Computed values

[DD-PBE0] Cs2CaSe2 in Ibam: theoretical energy band gap = 4.02 eV
[PBEsol] CaRhZn2 in R3m, at the lattice parameters of CaAgZn2: resistivity–mean free path product in the basal plane = 10.82 10⁻¹⁶ Ω m², out-of-plane (c-axis) ρλ product = 23.00 10⁻¹⁶ Ω m²
[PBEsol] WAg5 in R32: volume = 16.4 A^3/atom
[PBEsol] BaH2CdO2Cl2 in P3m1: volume = 17.5 A^3/atom
[r2SCAN] Al5P2As3 in C2: unit-cell parameter a = 12.51 angstrom, b = 5.597 angstrom, c-axis lattice parameter = 8.847 angstrom, mass density = 3.196 g/cm3, ⟨dNN⟩ = 2.401 angstrom, angle β between the conventional lattice vectors a and c = 135.0 degrees
[TASK] HfSn3SSe7 in P3m1: direction-averaged hole mass mh (harmonic mean) = 0.361 m_0
[PBEsol] Cs2PdBr3Cl in Amm2: S-wave velocity of the polycrystalline material = 1.238 km/s, Debye temperature (elastic) = 120.3 K
[PBEsol] Zr2Cu2Ag2InAl in P-4m2: lowest optical-branch frequency at the BZ center (negative for an imaginary mode) = 45.60 cm⁻¹, phonon-induced electrical resistivity parallel to the basal plane at 300 K = 24.27 uOhm cm, 300 K lattice-scattering resistivity along c = 22.97 uOhm cm, electron-phonon coupling constant λ = 0.415, average distance an electron travels between collisions at 300 K = 5.966 nm
[optB88-vdW] YZrBi in P4/nmm: volume = 26.9 A^3/atom
[mTASK] Rb2HfBr4I2 in C2/m (remark: doubtful): direction-averaged hole mass mh (harmonic mean) = 3.390 m_0
[HSE06+D3(BJ)] fluorine in P21/c (remark: without LO-TO splitting): ω_max(Γ) = 1099 cm⁻¹
[LDA] TiGaSi in Cmcm (remark: doubtful: it includes the strain energy of another functional's geometry): formation energy = -0.58 eV/atom
[PBEsol] ScInS2 in P63/mmc: incompressibility = 54 GPa
[PBEsol] Li2InGaS4 in I-4 (remark: without LO-TO splitting): ω_max(Γ) = 391 cm⁻¹
[HSE12s] Sr3CaH8 in I4/mmm: electron effective mass m* = 0.51 m_0
[MACE-MPA-0 (machine-learned potential)] Ir2InGe in P4/mmm: formation energy = -0.10 eV/atom
[HSE06] BaCaMg in I4mm, (110)-plane biaxial strain: +1% (remark: without LO-TO splitting): ω_max(Γ) = 176 cm⁻¹
[MS-B86bl] YScCO in P63mc: volume = 15.7 A^3/atom
[PET-OMAD-S (machine-learned potential)] carbon in Fd-3m, shear strain of +1.5% between the [110] and [001] directions: directionally averaged lattice thermal conductivity κL at 300 K = 2050 W m⁻¹ K⁻¹, mean phonon thermal conductivity κph at 300 K, excluding phonon-isotope scattering = 2753 W m⁻¹ K⁻¹ [observed: C (diamond, Fd-3m): thermal conductivity = 2100 W/(m K) (298 K, CVD-grown)]
[r2SCAN] CaCdO2 in R-3m: theoretical lowest direct bandgap = 2.932 eV [observed: Cd0.5Ca0.5O (alloy, Fm-3m): optical gap = 2.83 eV]
[LAK] NaRhTe2 in P-3m1: direction-averaged hole mass mh (harmonic mean) = 0.615 m_0
[DD-r²SCANH] MgHgZn2Te4 in P-4m2: theoretical energy band gap = 1.86 eV
[PBEsol] WNiIrRh in I-4m2: DOS within ~0.2 eV of EF = 0.898 states/eV per atom, mean magnitude of the group velocity on the Fermi surface = 3.314 10⁵ m/s, G_Hill = 149.1 GPa, VRH-averaged elastic modulus E = 387.6 GPa, elastic constant C11 = 444.4 GPa, elastic constant C12 = 250.1 GPa
[PET-OMAD-S (machine-learned potential)] Mg2Hg4Se5S in Cm: volume = 27.2 A^3/atom